Computed values

GFN1-xTB (tight binding) gives In3AlP3Sb (Pmm2) a volume of 26 Å3/atom.

HSE06@PBE gives the ordered Ga0.25Al0.75As (010) surface (No. 8) (9.9 Å slab) an electron affinity of 3.7 eV.

DFT (PBEsol) predicts that the (010) surface of orthorhombic NiGe (Pnma) (5.2 Å film) has a DOS near EF (about ±0.4 eV) of 0.567 states/eV per atom.

HSE06 hybrid DFT gives GeSb2Se2Te2 (R3m) a calculated Eg^dir of 0.651 eV.

DFT (PBE) predicts that substitutional aluminum on the silicon site (Al_{Si}) in ordered Ge0.5Si0.5O2 (No. 65) (on 1 of 4 sublattice sites) has a unit-cell edge length a of 6.186 Å, a unit-cell edge length b of 6.205 Å, a length of lattice vector c of 2.824 Å, an average distance from the dopant site to its 6 nearest neighbors of 1.897 Å and a relative change in volume per atom of 1.873 %.

DFT-LDA predicts that substitutional sodium on the silver site (Na_{Ag}) in AgAuF4 (No. 140) (on 1 of 4 sublattice sites) has a unit-cell edge length a of 5.514 Å, a length of lattice vector c of 10.51 Å, an average distance from the dopant site to its 8 nearest neighbors of 2.377 Å and a relative change in volume per atom of -1.087 %.

BLYP predicts that a 2D form of Bi4Sb2Te3S6 has an ionization potential of 5.3 eV.

DFT (PBEsol) gives WSiC2 (No. 156) a volume of 12 Å3/atom.

optB88-vdW gives Si a volume of 20 Å3/atom. Measurements on it find a volume of 20.02 Å³/atom (298 K, diffraction).

PBE+D3 gives the wurtzite CdS (10-10) surface (No. 186) (18.2 Å slab) an electron affinity of 4.7 eV. Measurements on CdS (P63mc) find an electron affinity of 4.5 eV (n-type).

DFT (PBE) predicts that Y3Al2 (No. 136) has a DOS near EF (about ±0.4 eV) of 1.191 states/eV per atom.

DFT (PBE) gives the Al5InAs6 (010) surface (No. 8) (18.3 Å slab) an ionization potential of 5.2 eV.

LAK predicts that the AgInGe2O6 (11-20) surface (No. 148) (10.4 Å slab) has an ionization potential of 7.2 eV.

PBE0@PBE gives the Cs3BrI2 (100) surface (No. 65) (9.4 Å slab) an ionization potential of 5.8 eV.

DFT (PBEsol) predicts that the KLuS2 (11-20) surface (No. 166) (8.0 Å slab) has an ionization potential of 4.6 eV.

RPBE gives the Al3As2Bi (100) surface (No. 119) (6.2 Å slab) (remark: doubtful: it includes the strain energy of another functional's geometry) a surface energy σ of 0.5 J/m².

revPBE gives the V2Al5 (100) surface (No. 127) (13.4 Å slab) a DOS near EF (about ±0.2 eV) of 0.855 states/eV per atom.

r2SCAN meta-GGA gives a 2D form of Mo2Se2TeS (remark: doubtful: it includes the strain energy of another functional's geometry) a mixing energy relative to isostructural MoSeTe and MoSeS sheets of 25.00 meV per atom.

WC predicts that the ordered Ba0.5Sr0.5O (110) surface (No. 123) (8.2 Å slab) has an ionization potential of 2.5 eV.

DFT (PBEsol) predicts that substitutional nitrogen on the oxygen site (N_{O}) (next to 3 Nb) in B-Nb2O5 (on 1 of 20 sublattice sites) has a unit-cell edge length a of 12.83 Å, a unit-cell edge length b of 4.894 Å, a length of lattice vector c of 5.571 Å, an average distance from the dopant site to its 3 nearest neighbors of 2.113 Å and a relative change in volume per atom of 0.936 %.

WC predicts that the neutral oxygen vacancy (V_{O}) (next to 2 Ti) in Pb2ZrTiO6 (No. 38) (supercell size: 30 atoms, reference: pure elements) (remark: doubtful: it includes the strain energy of another functional's geometry) has a ΔEf of 4.9 eV.

HSE03 predicts that phosphorus at a substitutional site (P_{C}) in a sheet of C (on 1 of 32 sublattice sites) has an ionization potential of 4.7 eV.

MACE-MPA-0 (machine-learned potential) predicts that Y substituting for Ca (site 2 of 2) in BaSrCa2Sn2 (Pmn21) (1 in 8) has an energy of substitution of 0.2 eV.

r2SCAN+D3(BJ) predicts that a 2D form of CdCl2 (No. 166) (4 layers thick) has an electron affinity of 4.1 eV.

DFT (PBEsol) predicts that Ga substituting for Sn in Cu2ZnSnSe4 (I-42m) (1 in 4) has a unit-cell edge length a of 5.623 Å, a length of lattice vector c of 11.32 Å, an average distance from the dopant site to its 4 nearest neighbors of 2.449 Å and a relative change in volume per atom of -1.565 %.

r2SCAN meta-GGA predicts that a neutral carbon interstitial defect (C_{i}) in face-centered cubic Li (supercell size: 36 atoms, reference: pure elements) has a ΔEf of 1.7 eV.

r2SCAN+rVV10 gives the fcc Ru (111) surface (19.6 Å slab) a WF of 5.1 eV. Experimentally, Ru (hcp, P63/mmc) has a work function of 4.71 eV (298 K).

DFT (PBEsol) gives ZrMo2WTe8 (No. 6) a DOS near EF (about ±0.4 eV) of 0.511 states/eV per atom.

DFT (PBE) predicts that the neutral germanium vacancy (V_{Ge}) (next to 4 Ge) in Ge5Si (No. 8) ((001)-oriented, in-plane biaxial strain of +1%, supercell size 30 atoms) has a calculated HOMO-LUMO energy gap ΔEHL of 0.000 eV.

DFT (PBEsol) gives the TaNbCN (11-20) surface (No. 160) (4.7 Å slab) a surface energy σ of 3.1 J/m².

AM05 gives the tetragonal MoO2 (100) surface (11.7 Å slab) a DOS near EF (about ±0.2 eV) of 0.677 states/eV per atom, a spin polarization ratio near the Fermi energy of -3.71 % and a largest single-site spin moment (m_max) of 0.924 Bohr magnetons.

DFT-LDA predicts that the CdPbSTe (11-20) surface (No. 160) (6.3 Å slab) has an ionization potential of 5.2 eV.